DFT results

ZrSe2 (zirconium selenide) [No. 186], atomically thin sheet, layer count 1 by HSE12 => calculated Eg^dir 2.184 eV, hole effective mass (harmonic mean over directions) 0.199 m₀ [lab value: bulk ZrSe2 (P-3m1): smallest direct gap = 1.61 eV]
ScAg2Sb [P4/mmm], neutral Sb-on-Sc antisite, 32-atom cell, from the pure elements by rev-vdW-DF2 (remark: doubtful: it includes the strain energy of another functional's geometry) => formation enthalpy 3.52 eV
CaZnSiGeN4 [No. 82] by PBEsol => bulk modulus B0 152 GPa
(010)-oriented Cd3ZnS2Se2 surface [No. 38], t_film = 10.5 Å by HSE06 => E_vac − E_CBM 3.56 eV
Sc3AlO6 (scandium aluminum oxide) [No. 148], point defect Br(O) (site 2 of 2), 1 in every 24 substituted by TASK => total magnetization of the cell 1 μ_B, largest on-site spin moment 0.345 μ_B
MnNiF6 (manganese nickel fluoride) [No. 148], (11-20) face, t_film = 7.4 Å by HISS => total magnetic moment per atom 0.62 μB/atom
Ta-Ti-Cu compound Ta2Ti2Cu3 [No. 156] by HSEsol => calculated bandgap 0.00 eV
ZrPd2Si2 (zirconium palladium silicide) [No. 139] by HSE06 => density of states within about 0.4 eV of the Fermi energy 0.388 states/eV per atom
LaSnO [P4/nmm] by r2SCAN => cell parameter a 4.082 Å, c-axis length 8.445 Å
WMoIrAg, (001) film, about 10 Å thick (on the ordered crystal's own axes), with Nb for the outermost Mo by HISS+SOC => calculated bandgap 0.00 eV
Sn4Si4C5Ge3 [P1], Al substituting for Si (site 2 of 4), 1 in 8 by v2-sregTM => density of states within about 0.4 eV of the Fermi energy 0.087 states/eV per atom
1T-PtS2, vanadium replacing Pt, 25% V-doped by r2SCAN+D3(BJ) (remark: doubtful) => c-axis length 5.089 Å